First-principles data

Task: estimate the r2SCAN result for ZnGa2GeN4 (I-42m).
Answer: enthalpy of formation -0.49 eV/atom

Task: estimate the r²SCAN+U result for murdochite-type Mg₆MnO₈.
Answer: bulk modulus B 152 GPa

Task: estimate the r²SCAN+rVV10 result for MgGaAlSe4 (I-4).
Answer: bulk modulus B 41 GPa

Task: estimate the r²SCAN+rVV10 result for the chalcopyrite CdSnSb₂ (213) surface.
Answer: surface energy per unit area 0.61 J m⁻²

Q: What does r²SCAN+rVV10 give for tetragonal sodium thiophosphate?
A: The average volume per atom is 20.7 Å3/atom.
When it is measured, the volume is 21.44 Å³/atom (300 K, diffraction).

Q: What does HSE06 give for Ca2 Pb1 Sn1 Te4 (P4/mmm)?
A: The calculated band gap is 0.79 eV.

Task: estimate the PBEsol+DMFT at 600 K with a fixed double counting, paramagnetic result for La1 N1 Ni1 (P4₂/mmc).
Answer: DMFT gap in the paramagnetic phase 0.0 eV, mass enhancement m*/m from DFT+DMFT 1.29, DMFT Sommerfeld coefficient per mole of formula units 2.9 mJ/(mol K²), largest equal-time local moment along one axis in DMFT 1.05 μB and max. long-lived local moment mz (DMFT, PM phase) 0.08 μB

Q: What does r²SCAN, on the structure from r²SCAN give for holmium oxytelluride (I4/mmm)?
A: The high-frequency dielectric constant calculated with r2SCAN is 6.36.